Simulation summary

Calculations on neutral Ru(Ti) (site 1 of 3) in Ti6RuAlC4 in P-6m2, hexagonal (calculated in a cell of 48 atoms) with r2SCAN meta-GGA yield a mean outward shift of the defect site's first shell of neighbours of 0.015 Å and a largest shift of a host atom of 0.059 Å.
Calculations on the (110) surface of SrSiAs2 in I-42d (12.6 Å film) with PBEsol+D3(BJ) yield a calculated band gap of 1.0 eV.
Measurements on BaCu2Se2 (Pnma) find a band gap of 1.8 eV (powder, 295 K, diffuse reflectance). Calculations on BaCu2Se2 in Pnma with HSE06 hybrid DFT yield a calculated band gap of 1.7 eV.
With DFT (PBEsol), we obtain for Cl(Se) in FeTeSe in P2/m, monoclinic (site fraction 1/8) a density of states within about 0.4 eV of the Fermi level of 0.495 states/eV per atom.
With PET-MAD-S 1.6+D3(BJ) (machine-learned potential), we obtain for Ga4Te2SeS in Pm, monoclinic a bulk modulus of 29 GPa.
With DFT-LDA, we obtain for Re(In) in D022 Pd3In (site fraction 1/8) (remark: doubtful: it includes the strain energy of another functional's geometry) a substitution energy of 2.6 eV.
Calculations on CaAg2Ge2 in I4/mmm, tetragonal with mBEEF yield a density of states within about 0.4 eV of the Fermi level of 0.316 states/eV per atom.
Calculations on the (100) MgRu2Sn2 surface in P4/mbm, tetragonal (film thickness 3.7 Å) with TM (remark: doubtful) yield a density of states within about 0.2 eV of the Fermi level of 0.847 states/eV per atom.
With DFT (PBEsol), we obtain for the (001) ZrGe3 surface in Cmcm, orthorhombic (film thickness 5.7 Å) a work function of 4.4 eV.
Calculations on neutral V(Ni) in Fe2Pd9Ni in P4/mmm, tetragonal (calculated in a cell of 48 atoms) with r2SCAN meta-GGA (remark: doubtful) yield a net spin moment of the cell of 42.19 μB.
Measurements on SrCaSn (Pnma) find a volume of 35.12 Å³/atom (diffraction). Calculations on SrCaSn in F-43m, cubic with PET-OMAD-S (machine-learned potential) yield a volume of 38 Å³ per atom.
With r2SCAN meta-GGA, we obtain for the (110) YZrZn2 surface in P4/mmm, tetragonal (film thickness 4.8 Å) a surface energy of 1.5 J/m².